At the vdW-DF-cx level, Li2BF5 in I41/amd shows a volume of 10.4 Å³ per atom. According to DFT (PBEsol), β-Mo2HfO8 in No. 15 has a volume of 12.8 Å³ per atom. At the TM level, AlGaB2N4 in No. 8 (biaxially strained by -2.4% in the (100) plane) (remark: doubtful: the cell isn't fully relaxed) shows a volume of 8.0 Å³ per atom. According to RS-DDH, CuSiO3 in No. 51 (biaxially strained by -1% in the (001) plane) (remark: not the ground state) has a calculated electronic band gap of 4.66 eV. Experimentally, unstrained CuSiO3 (dehydrated dioptase, R-3) has a band gap of 3.52 eV (powder, 300 K, UV-VIS reflectance). According to sX-LDA, SeOF2 in P21/m (at 2 GPa) has a calculated direct gap E_g,dir of 5.360 eV. At the rVV10 level, HfTeSe2S2 in No. 2 shows a wavenumber of the lowest-lying optical phonon at the Brillouin zone centre (negative if imaginary) of 23.18 1/cm. At the r²SCAN+SOC level, NiMg in No. 123 shows a density of electronic states g(E) within roughly 0.2 eV on either side of the Fermi level of 0.415 states/eV per atom. According to rMGGAC, Ga2B4As3Sb3 in No. 156 (ε_biax = +2% in the (0001) plane, all other strains zero) has a calculated electronic band gap of 0.66 eV. At the DFT (PBEsol) level, Nb3ZrC4 in No. 47 shows a wavenumber of the lowest-lying optical phonon at the Brillouin zone centre (negative if imaginary) of 119.7 1/cm, a dimensionless electron–phonon coupling λ_el-ph of 0.743 and an average distance an electron travels between collisions at 300 K of 4.188 nm. According to DFT (r2SCAN), In2AlAs2Sb in Imm2 has an electron effective mass of 0.04 mₑ. At the optPBE-vdW level, ZnCuEu2 in No. 160 shows a magnetic moment per atom of 3.67 Bohr magnetons per atom. At the DFT (PBEsol) level, Mo2YLa5O12 in No. 1 (remark: not the ground state) shows a volume of 15.4 Å³ per atom. At the DFT (r2SCAN) level, Ga2Cu2HfMg in No. 164 shows a density of electronic states g(E) within roughly 0.2 eV on either side of the Fermi level of 0.253 states/eV per atom, a Drude plasma energy ħω_p averaged over directions of 5.485 eV, a free-carrier plasma energy in the ab plane of 5.325 eV, an intraband plasma frequency ω_p (E ∥ c) of 5.793 eV, a ⟨ρλ⟩ (orientational average) of 13.79 10⁻¹⁶ Ω m² and a (ρλ)_ab of 14.42 10⁻¹⁶ Ω m². At the hybrid DFT (HSE06) level, B2 GaCo (+2% uniaxial deformation along [001]) shows a density of electronic states g(E) within roughly 0.2 eV on either side of the Fermi level of 0.319 states/eV per atom, a mean Fermi velocity ⟨v_F⟩ of 3.787 10⁵ m/s, a ΔE vs. the undeformed cell of 2.957 meV atom⁻¹ and an applied uniaxial stress (σ > 0 for tension) of 3.543 GPa. According to vdW-DF2, MnHg4Se2Te3 in No. 44 (remark: not the ground state) has a density of electronic states g(E) within roughly 0.2 eV on either side of the Fermi level of 0.074 states/eV per atom, a spin polarisation in the vicinity of the Fermi level of 52.26 % and a maximum local spin moment of 4.132 Bohr magnetons. According to DFT (PBEsol), Mg2Hg3O5 in I4/mmm has a formation energy per atom of -1.11 eV atom⁻¹.